Simulation summary

Formula, Symmetry, Case, Functional, Remark, Result, experiment
Ag6TeO6, R-3, -, DFT-PBEsol, -, bulk elastic modulus 69 GPa, -
SrCu3Ag2, P6/mmm, -, DFT-HSE06, doubtful, density of electronic states g(E) within roughly 0.2 eV on either side of the Fermi level 0.332 states/eV per atom, -
WAl5, R32, -, DFT-HSE06, -, mean atomic volume 15.2 A^3/atom, -
thortveitite-type Y2Si2O7, -, biaxially strained by +2% in the (001) plane, DFT-r2SCAN, -, energy difference ΔE with respect to the unstrained lattice 6.805 meV/atom; mean biaxial stress (tension positive) 4.141 GPa, -
BaMoPO6, P312, -, DFT-r2SCAN, not the ground state; doubtful, directional harmonic mean hole mass ⟨1/m_h*⟩⁻¹ 2.648 m₀, -
InAl3P2Bi2, Amm2, -, DFT-r2SCAN, -, ΔE_f -0.22 eV atom⁻¹, -
Sr2RuBO6, Fm-3m, -, BLYP+SOC, not the ground state, density of electronic states g(E) within roughly 0.2 eV on either side of the Fermi level 0.437 states/eV per atom; maximum local spin moment 1.070 μB; largest single-atom μ_orb (magnitude) 0.016 μB, -
3R-Lu2CCl2, -, at p = 1.5 GPa, r2SCAN+D3(BJ), -, mean atomic volume 19.4 A^3/atom, -
Ba2SnO4, P2_1/m, -, DFT-r2SCAN, -, frequency of the highest optical mode at Γ in the computed cell 673.2 cm⁻¹, -
Mg2Zn2S3Te, Amm2, at p = 2 GPa, DFT-r2SCAN, -, lowest zone-center optical phonon frequency (negative if imaginary) 49.93 cm⁻¹, -
LiNbO3-type ZnGeO3, R3c, +2% uniaxial strain along [11-20], rigid-ion Morse (force field), -, "energy difference ΔE with respect to the unstrained lattice 3.853 meV/atom; uniaxial stress (+ tensile, − compressive) 6.452 GPa", -
NaZnP, P-6m2, -, DFT-PBEsol, doubtful, low-frequency dielectric constant 14.9, -
Ga2AsPSe6Te2, P1, -, PET-MAD-S 1.6 (machine-learned potential), doubtful: it relaxed to a cell whose proportions differ from the given one's by over 8%, Debye temperature from elastic constants 171.7 K, -
SrPbC4N4S4, C2, -, DFT-HSE06, -, mean atomic volume 19.6 A^3/atom, -
NaHClBr, Cm, -0.75% biaxial strain in the (100) plane, r2SCAN+D3(BJ), -, energy difference ΔE with respect to the unstrained lattice -0.030 meV/atom; mean biaxial stress (tension positive) 0.039 GPa, -
BaSrAl4S4Se4, C222, -, DFT-r2SCAN, -, computed band-gap energy 3.86 eV, -
KBiSe2, R3m, at p = 1.5 GPa, DFT-HSE06, -, computed band-gap energy 1.67 eV, "KBiSe2 (R-3m) at ambient pressure: band gap 1.09 eV (powder, diffuse reflectance)"
Ga3AlSbAs3, Pm, -, GFN1-xTB (tight binding), -, mean atomic volume 24.6 A^3/atom, -
Re5Ga, Cmmm, "+3% biaxial strain in the (100) plane, other dimensions held", DFT-r2SCAN, -, average nearest-neighbor distance ⟨d_NN⟩ 2.702 angstrom; shortest center-to-vertex distance in the Re coordination polyhedron 2.604 angstrom; longest Re bond length in the first coordination shell 2.875 angstrom, -
AgGaSe2, C2, -, r2SCAN0, -, computed band-gap energy 1.89 eV, AgGaSe2 (I-42d): band gap 1.8 eV
ZrSn3O8, Cm, -, DFT-PBEsol, -, mean atomic volume 14.3 A^3/atom, -
AgZn3, I4/mmm, -, N12, doubtful, average v_F 10.22 10⁵ m/s, -
SrPd2P2, P4/mmm, -, DFT-HSE06, -, computed band-gap energy 0.00 eV, "SrPd2P2 (I4/mmm): band gap 0 eV (a metal, no gap)"
Hf3ZrSn2C2, P3m1, -, DFT-PBEsol, -, lowest zone-center optical phonon frequency (negative if imaginary) 56.70 cm⁻¹; ρ_ph(300 K) in the ab plane 13.62 μΩ-cm; c-axis ρ_e-ph at 300 K 32.43 μΩ-cm; total EPC strength λ 0.450; 300 K electron mean free path 9.511 nm, -